Computed values

We ran PBE on IrNi3Si2 (P-3m1) and found that its D(E) averaged from about 0.2 eV below to about 0.2 eV above E_F is 0.409 states/eV per atom.
We ran PBE on tetragonal Mn2AuGa (P4/mmm) and found that its mean atomic volume is 15 Å3/atom.
When Hf2Co12P7 (P-6) (spins alternating (0001) planes) is calculated with LDA, the calculated E_gap is 0.0 eV.
We ran vdW-DF2 on tetragonal barium indium niobate (P4/mmm) (under biaxial strain of +1% in the (001) plane) (remark: doubtful) and found that its m_h* (harmonic average over directions) is 0.684 m_0.
We ran PBEsol on tetragonal MgCd2ZnTe4 (I-4) and found that its CBM effective mass is 0.09 m_0.
We ran MACE-MPA-0 (machine-learned potential) on rhombohedral InGaO3 (R32) and found that its mean atomic volume is 12 Å3/atom. Experimentally, InGaO3 (P63/mmc) has a volume of 11.42 Å³/atom (diffraction).
We ran MACE-MPA-0 (machine-learned potential) on VTiSi (F-43m) (remark: without LO-TO splitting) and found that its top zone-centre optical mode is 366 cm^-1.
When rhombohedral InPO3 (R3m) is calculated with rev-vdW-DF2 (remark: without LO-TO splitting), the top zone-centre optical mode is 983 cm^-1.
We ran HSE06@PBE on CsGeBrI2 (P4/mmm) and found that its calculated E_gap is 0.9 eV.
When tetragonal copper gallium disulfide (P4/mmm) (uniaxial strain ε = +1% along [001]) is calculated with PBEsol, the D(E) averaged from about 0.2 eV below to about 0.2 eV above E_F is 0.374 states/eV per atom, the ⟨v_F⟩ is 7.034 10⁵ m/s, the total energy per atom referenced to zero strain is 0.829 meV/atom and the longitudinal stress in uniaxial tension (+) or compression (−) is 1.690 GPa.
When wurtzite indium(III) nitride (-2.25% biaxial strain in (0001), no Poisson relaxation) is calculated with GFN1-xTB (tight binding), the total energy per atom referenced to zero strain is 10.10 meV/atom and the average in-plane stress (tensile positive) is -4.359 GPa.
We ran LDA on trigonal MnCo5Pd2 (P3m1) (remark: doubtful) and found that its net spin moment is 0.8 μB per atom.
When grattarolaite (Fe3PO7) (R3m) (-0.75% biaxial strain in the (0001) plane) is calculated with PBEsol (remark: not the ground state), the a is 7.984 Å, the unit-cell parameter c is 6.973 Å, the crystallographic density D_x is 4.018 g/cc, the ⟨d_NN⟩ is 1.738 Å, the minimum distance from P to its nearest neighbors is 1.534 Å and the maximum distance from P to its first-shell neighbors is 1.574 Å. As measured, unstrained Fe3PO7 (R3m) has a density of 4.06 g/cm³ (single crystal, 298 K, X-ray diffraction). As measured, unstrained Fe3PO7 (R3m) has a = 8.006, c = 6.863 Å (diffraction).
We ran PBEsol on anatase titania (under 2 GPa pressure) and found that its mean atomic volume is 11 Å3/atom. When TiO2 (I41/amd) at ambient pressure is measured, the volume is 11.35 Å³/atom (298 K, diffraction).
We ran PBEsol on trigonal GeBiGa3Te7 (P3m1) (remark: doubtful: the average over energy may be far from the value at the Fermi level itself, and can even change the other way) and found that its D(E) averaged from about 0.4 eV below to about 0.4 eV above E_F is 0.338 states/eV per atom.
We ran PET-OMAD-S (machine-learned potential) on Ba3In2O5F2 (I4/mmm) and found that its Hill-averaged shear modulus G_H is 36.31 GPa, its isotropic Young's modulus in the Voigt–Reuss–Hill (VRH) scheme is 96.28 GPa, its C11 is 149.8 GPa, its C12 is 84.94 GPa, its C13 is 60.97 GPa and its C33 is 125.4 GPa.
We ran revPBE on a two-dimensional structure of BiSb3Se6 (biaxially strained in plane by +1.5%) and found that its electron affinity is 5.0 eV.
When orthorhombic Mg2CdWTe6 (Imm2) is calculated with PBEsol, the a is 8.485 Å, the lattice constant b is 8.734 Å, the unit-cell parameter c is 9.839 Å, the crystallographic density D_x is 5.058 g/cc, the ⟨d_NN⟩ is 2.675 Å and the minimum nearest-neighbour distance for W is 2.614 Å.
When rock salt vanadium monohydride is calculated with LDA, the mean atomic volume is 7 Å3/atom.
When tetragonal SnFCl (P4/nmm) (with the lattice vectors of PbFCl) is calculated with PBEsol (remark: without LO-TO splitting), the top zone-centre optical mode is 273 cm^-1.
When wurtzite gallium(III) arsenide is calculated with GW (G0W0 from PBE), the calculated min. direct gap is 0.839 eV. In the lab, GaAs (F-43m) shows a band gap of 1.43 eV (bulk).
When rhombohedral CdSnS2 (R3m) is calculated with r²SCAN (remark: doubtful: it includes the strain energy of another functional's geometry), the formation enthalpy is -0.4 eV atom⁻¹.
When tetragonal Fe6CoPt (P4/mmm) is calculated with PET-OMat-S (machine-learned potential), the formation enthalpy is -0.1 eV atom⁻¹.
When monoclinic HfGe2Si3N8 (Cm) (uniaxial strain ε = +0.8% along [001]) is calculated with PBEsol, the a is 9.959 Å, the lattice constant b is 5.774 Å, the unit-cell parameter c is 5.834 Å, the crystallographic density D_x is 6.305 g/cc, the ⟨d_NN⟩ is 1.871 Å and the minimum distance from Hf to its nearest neighbors is 2.068 Å.